DFT results

compound & space group & system & theory & V/N [Å³ per atom] & experiment \\
\hline
cristobalite-like BPO$_4$ & - & +2.25% (001) biaxial strain & DFT (r2SCAN) & 10.9 & unstrained BPO4 (I-4): volume 10.38 Å³/atom (diffraction) \\
RuCo3Si8 & R-3m & +1.2% uniaxial strain along [1-100] & DFT (PBE) & 13.4 & - \\
HgZnTe2 & P63mc & - & r²SCAN+SOC & 31.7 & - \\
2H-WSe$_2$ & P6$_3$/mmc, no. 194 & -0.8% (0001) biaxial strain & PBE+D3(BJ) & 19.6 & unstrained WSe2 (P63/mmc): volume 20.15 Å³/atom (diffraction) \\
AuCuSn$_2$ & R$\bar{3}$, no. 148 & -1% (0001) biaxial strain & PW91 & 21.7 & - \\
MoCoCuAl$_6$ & I4mm, no. 107 & - & DFT-LDA & 15.7 & - \\
CoPt$_3$Ge$_4$ & Pm, no. 6 & +2.25% (001) biaxial strain & DFT (r2SCAN) & 15.8 & - \\
Ge$_2$ScSb$_3$Se$_8$ & C222, no. 21 & - & DFT (PBEsol) & 24.7 & - \\
LaYAl2S6 & R32 & +1.2% biaxial strain in the (0001) plane & DFT (PBEsol) & 19.7 & - \\
TiSi$_2$TaC$_4$ & P3m1, no. 156 & -1.6% (11$\bar{2}$0) biaxial strain & DFT (PBE) & 11.9 & - \\
Ag$_3$Zn$_3$Ge$_2$ & Pmm2, no. 25 & +0.8% (001) biaxial strain & PET-OMAD-S (machine-learned potential) & 16.2 & - \\
BiRuO$_3$ & R3m, no. 160 & - & DFT (PBEsol) & 12.5 & - \\
K$_4$SbTaO$_6$ & P3, no. 143 & -4.5% uniaxial deformation along [0001] & DFT (PBE) & 17.1 & - \\
HgCdSeTe & Pmm2 & -1.5% biaxial strain in the (010) plane & Stillinger-Weber (force field) & 30.3 & - \\
LiMgP & Pnma, no. 62 & - & PET-OMAD-S (machine-learned potential) & 17.9 & - \\
NaLiNb2O6 & R3 & -3% uniaxial strain along [0001] & DFT (PBE) & 11.6 & - \\
wurtzite MgSe & P63mc & +3% biaxial strain in the (11-20) plane & MACE-MPA-0 (machine-learned potential) & 28.0 & - \\
MoFeNi$_2$P$_2$ & Amm2, no. 38 & +1% (001) biaxial strain & SevenNet-0 (machine-learned potential) & 11.9 & - \\
MnTi$_2$SnO$_6$ & R3, no. 146 & +0.5% (0001) biaxial strain & DFT (PBEsol) & 11.6 & - \\
MnNiP & P$\bar{6}$2m, no. 189 & +3% (0001) biaxial strain & TPSS & 11.4 & - \\
Sb3GaPAs3 & Pmm2 & - & DFT (PBEsol) & 23.4 & - \\
SrCaF4 & P4/nmm & - & PET-MAD-S 1.6 (machine-learned potential) & 14.8 & - \\
HfZr$_2$TiO$_8$ & C222, no. 21 & - & DFT (PBEsol) & 13.4 & - \\
Sn$_2$GeSi & Pm, no. 6 & - & PET-OMAD-S (machine-learned potential) & 27.6 & - \\
Fe$_2$Co$_3$PtNi$_2$ & Pmmm, no. 47 & -2% (001) biaxial strain & EAM (force field) & 11.3 & - \\
NbV4Si3 & I4/mcm & +1.2% biaxial strain in the (001) plane & PET-OMAD-S (machine-learned potential) & 13.6 & - \\
ZrTa2Si6 & C222 & - & DFT (PBE) & 15.3 & - \\
Ga4AlP5 & R3m & - & GFN1-xTB (tight binding) & 22.3 & - \\
Ir$_4$C & Pm$\bar{3}$m, no. 221 & - & DFT (r2SCAN) & 13.2 & - \\
Sc$_2$GaAlO$_6$ & P$\bar{6}$m2, no. 187 & - & DFT (r2SCAN) & 10.7 & - \\
CoO & P4$_2$/mmc, no. 131 & - & PET-OMat-S (machine-learned potential) & 11.9 & CoO (Fm-3m): volume 9.71 Å³/atom (diffraction) \\
Ga$_2$AlBAs$_4$ & P3m1, no. 156 & - & PET-OMAD-S (machine-learned potential) & 20.4 & - \\